First-principles data

WMoS2Se2 in P-6m2 was studied in GFN1-xTB (tight binding) (remark: doubtful: it relaxed to a cell whose proportions differ from the given one's by over 8%), where its V/N equals 18.2 Å³ per atom.

Within PBEsol, Fe2CoNiB4 (iron cobalt nickel boride) in Pm, monoclinic is found to have an average DOS within approximately ±0.4 eV of the Fermi level of 0.564 states/eV per atom, a spin polarization around the Fermi energy of -39.61 % and a maximum local spin moment of 0.710 μ_B.

Within SevenNet-0 (machine-learned potential), Cd8Se3STe4 in P3m1, trigonal is found to have a Hill shear modulus of 9.44 GPa, a polycrystalline Young's modulus (Hill) of 26.08 GPa, an elastic modulus C11 of 47.68 GPa, an elastic modulus C12 of 31.20 GPa, an elastic modulus C13 of 28.37 GPa and an elastic modulus C33 of 58.93 GPa.

A neutral Al vacancy (site 1 of 3) in Sc4GaAl3N8 in Pm (32-atom cell) was studied in PBEsol, where its maximum local spin moment equals 0.145 μ_B.

Within LAK, an I_Br⁰ center in Cs2IBr in I4/mmm, tetragonal (32-atom supercell at -0.8% equibiaxial strain parallel to (001), pure elements as reservoirs) (remark: doubtful: it includes the strain energy of another functional's geometry) is found to have a formation energy of 0.63 eV.

Within PBE, a neutral Al vacancy (site 2 of 4) in GaAl2N3 in P3m1 (48-atom cell) is found to have a net spin magnetization integrated over the cell of 2.999 μ_B and a maximum local spin moment of 0.452 μ_B.

Within PBEsol, ZnCd2MgTe2Se2 in P1, triclinic is found to have an enthalpy of formation of -0.61 eV/atom.

Ca2SnO4 (calcium orthostannate) in Pbam, orthorhombic was studied in PBE, where its direction-averaged optical dielectric constant equals 3.958 and its direction-averaged n(0) equals 1.990.

Within PBE, the (010) surface of HfZr2TiN2 in Amm2 (11.5 Å film) is found to have a specific surface energy of 2.19 J/m².

TaTiCN in R3m, rhombohedral was studied in r2SCAN, where its average DOS within approximately ±0.4 eV of the Fermi level equals 0.319 states/eV per atom.

Within rev-vdW-DF2, a two-dimensional crystal of β-gallium selenide (3-layer) is found to have an ionization potential of 5.51 eV. As measured, GaSe (P-6m2) has an ionisation energy of 5.4 eV (ultraviolet photoemission in ultrahigh vacuum).

Within mBJ, an Ar_i⁰ center in In3AlN4 (indium aluminum nitride) in Pm, monoclinic (supercell of 32 atoms) is found to have a theoretical width of the largest electronic gap close to EF of 1.273 eV and a theoretical energy separation between the highest filled and lowest empty states of 1.273 eV.

A two-dimensional crystal of SnHfS2Se2 in Cm, monoclinic (2-layer) was studied in PBE+D3(BJ), where its energy of cleavage equals 0.37 J/m².

A (10-10)-oriented surface of Ge3C in P6_3mc, hexagonal (slab thickness = 9.3 Å) was studied in LDA (remark: doubtful: it includes the strain energy of another functional's geometry), where its specific surface energy equals 0.68 J/m².

Within PBEsol, Zr substituting for Sc in B2 ScAl in Pm-3m (1 in 16) is found to have an average DOS within approximately ±0.4 eV of the Fermi level of 0.515 states/eV per atom.

Within PBE+D3(BJ), a Bi_Sn center in TiSnSe4 (titanium tin selenide) in P2/m, monoclinic (sublattice concentration 1/4) is found to have a substitution energy E_sub of 0.36 eV.

Al2Ga2SbP3 in P3m1, trigonal was studied in LAK (remark: doubtful: it includes the strain energy of another functional's geometry), where its E_mix (ref. GaAlP2 and GaAlSb2, both P3m1) equals 99.64 meV atom⁻¹.

Within SevenNet-0 (machine-learned potential), a (10-10)-oriented surface of CdPb2S2Se in P-3m1, trigonal (slab thickness = 14.2 Å) is found to have a specific surface energy of 0.27 J/m².

Within LDA, AlLiPI in R3m, rhombohedral is found to have an enthalpy of formation of -0.25 eV/atom.

Within LDA, a two-dimensional crystal of BiSnSbTe4 in R3m, rhombohedral (1L nanosheet) is found to have an energy of cleavage of 0.38 J/m².

Within PBE+D3(BJ), BiSbS2I2 in Pmn2_1, orthorhombic is found to have an enthalpy of formation of -0.60 eV/atom.

An Al_Sc⁰ center in Sc2AlN3 (scandium aluminum nitride) in P-3m1, trigonal (supercell of 24 atoms) was studied in HSE06, where its theoretical width of the largest electronic gap close to EF equals 1.730 eV and its theoretical energy separation between the highest filled and lowest empty states equals 1.730 eV.

GaIn2Te2Se in P3m1, trigonal was studied in PBEsol, where its average DOS within approximately ±0.4 eV of the Fermi level equals 0.412 states/eV per atom.

A two-dimensional crystal of PtSe2 (platinum diselenide) was studied in revPBE (remark: doubtful: the k-points may have missed a band edge, or a crossing of bands), where its electron affinity equals 4.07 eV.

Within PBE, CoFe intermetallic in Imma, orthorhombic is found to have an average DOS within approximately ±0.2 eV of the Fermi level of 0.664 states/eV per atom, a Fermi-surface average of vF of 3.903 10⁵ m/s, a spin polarization around the Fermi energy of -57.02 % and a maximum local spin moment of 2.724 μ_B. In experiments on CoFe (CuZn type, Pm-3m), the ordered moment is 3 μB (for Fe, ordered state).

Within SCAN, a two-dimensional crystal of Ge5SiP6 is found to have an ionization potential of 5.89 eV.

Within HSE06, Sn substituting for As (site 5 of 5) in Ga3Al3PAs5 in P3m1 (6.67% Sn) is found to have a theoretical width of the largest electronic gap close to EF of 0.643 eV and a theoretical energy separation between the highest filled and lowest empty states of 0.000 eV.

Within PBE, SrCaBr4 in R-3m is found to have a hole effective mass (harmonic mean over directions) of 0.836 m_e.

A sheet of Pb2SnO3 in P21/m (2 layers) was studied in rev-vdW-DF2, where its ionization potential equals 4.21 eV.

The (110) surface of β-Y2Si2O7 in C2/m (16.3 Å film) was studied in PBEsol, where its ionization potential equals 6.35 eV.

matlockite-type BaFCl in P4/nmm was studied in LDA, where its theoretical energy gap equals 5.17 eV.

Within r2SCAN, WMoSe4 (tungsten molybdenum selenide) in Pmma, orthorhombic (remark: doubtful: it includes the strain energy of another functional's geometry) is found to have an enthalpy of formation of -0.66 eV/atom.